Q: What does r²SCAN+D3(BJ)-ATM give for VRuRhZn (space group F-43m)?
A: The DOS near E_F (about ±0.4 eV) is 0.470 states/eV per atom.

Task: estimate the DFT-r2SCAN result for BaO8Cl2 (space group Fddd).
Answer: cell length a 7.280 Å, lattice constant b 11.70 Å and length of lattice vector c 14.40 Å
In the lab, it shows a = 7.286, b = 11.688, c = 14.304 Å (298 K, diffraction, on the paper's own axes).

Task: estimate the r²SCAN+SOC result for Y at the Sr position (YSr) in Sr2CaAl9 (space group R-3m) (1 in every 8 substituted).
Answer: DOS near E_F (about ±0.4 eV) 0.386 states/eV per atom

Q: What does DFT-PBEsol give for Nb at the Si position (NbSi) (site 2 of 2) in y-Y2Si2O7 (1 in every 8 substituted)?
A: The total magnetization of the cell is 1 μB and the largest on-site spin moment is 0.306 μB.

Task: estimate the HSE06+D3(BJ) result for Sb substituting for P in PH4I (space group P4/nmm) (1 in 8) (remark: doubtful: it includes the strain energy of another functional's geometry).
Answer: ΔE_sub 2.0 eV

Q: What does HISS+SOC give for a (100)-oriented surface of Pb4SnS3Se2 (space group Imm2) (8.4 Å slab)?
A: The theoretical band-gap energy is 1.4 eV.

Q: What does DFT-PBEsol give for P at the Sb position (PSb) in B2 USb (1 in every 16 substituted)?
A: The cell length a is 3.648 Å, the average distance from the dopant site to its 8 nearest neighbors is 3.017 Å and the ΔV/V (per-atom volumes) is -1.468 %.

Q: What does OFR2 give for MgYAg2 (space group P4/mmm)?
A: The DOS near E_F (about ±0.4 eV) is 0.580 states/eV per atom.

Task: estimate the r²SCAN+SOC result for SmN (space group Fm-3m).
Answer: largest on-site spin moment 4.966 μB and largest orbital moment magnitude on any atom 0.824 μB
When it is measured, the ordered moment is 0.035 μB (for Sm).

Task: estimate the DFT-HSE06 result for a (001)-oriented surface of MoSi2 (space group Pnma) (8.4 Å slab) (remark: doubtful: it includes the strain energy of another functional's geometry).
Answer: specific surface energy 2.9 J/m²

Q: What does DFT-PBEsol give for Sc2CoSi2 (space group P4/mbm)?
A: The DOS near E_F (about ±0.4 eV) is 0.700 states/eV per atom.

Task: estimate the PET-OMat-S (machine-learned potential) result for Br at the Se position (BrSe) (site 5 of 7) in Hf3ZrSe7Te (space group P3m1) (1 in every 21 substituted) (remark: doubtful: it includes the strain energy of another functional's geometry).
Answer: ΔE_sub -0.1 eV

Task: estimate the PBEsol+DMFT result for FeSbTe (space group P21/c).
Answer: largest paramagnetic-state d-shell local moment at long times 0.072 μB and instantaneous d-shell moment (maximum over sites) 1.624 μB

Task: estimate the MACE-MPA-0 (machine-learned potential) result for Cr2MoVN4 (space group P-6m2).
Answer: atomic volume 9 A^3/atom

Task: estimate the DFT-HSE06 result for a neutral Cd-site vacancy (VCd) (next to 2 S and 2 Se) in Cd4SSe3 (space group Pmm2) (32-atom simulation cell).
Answer: theoretical largest gap near E_F 1.677 eV and theoretical E_gap (HOMO-LUMO) 0.000 eV

Q: What does DFT-PBEsol give for RhPt4Al5 (space group P4/m)?
A: The E_f is -1.0 eV per atom.

Task: estimate the WC result for Cd4SnGe3As8 (space group I-4m2).
Answer: DOS near E_F (about ±0.4 eV) 0.218 states/eV per atom

Task: estimate the DFT-r2SCAN result for C at the P position (CP) in BaPt2P (space group I41/amd) (1 in every 8 substituted).
Answer: DOS near E_F (about ±0.4 eV) 0.324 states/eV per atom

Task: estimate the HISS result for a (11-20)-oriented surface of CoCu3Al6 (space group P3m1) (8.1 Å slab).
Answer: DOS near E_F (about ±0.2 eV) 0.209 states/eV per atom

Task: estimate the HSE03 result for the neutral O interstitial (O_i) in Sn2GeSi (space group Cm) (24-atom simulation cell) (remark: doubtful: the average over energy may be far from the value at the Fermi level itself, and can even change the other way).
Answer: DOS near E_F (about ±0.4 eV) 0.021 states/eV per atom

Q: What does HISS give for P at the S position (PS) (next to 1 Hf and 2 Sn) in a sheet of HfSnS4 (with 6.25% phosphorus)?
A: The theoretical largest gap near E_F is 1.866 eV, the theoretical E_gap (HOMO-LUMO) is 1.866 eV, the total magnetization of the cell is 1 μB and the largest on-site spin moment is 0.530 μB.

Q: What does HISS give for a (001)-oriented surface of FePt2 (space group I41/amd) (23.0 Å slab) (remark: doubtful: it includes the strain energy of another functional's geometry)?
A: The specific surface energy is 2.1 J/m².

Q: What does r²SCAN+D3(BJ) give for a (100)-oriented surface of Ag2CuSnSe4 (space group I-4) (5.9 Å slab)?
A: The DOS near E_F (about ±0.2 eV) is 0.461 states/eV per atom.

Q: What does DFT (LDA) give for a (100)-oriented surface of V5Mo2 (space group C2/m) (13.4 Å slab)?
A: The DOS near E_F (about ±0.2 eV) is 1.144 states/eV per atom.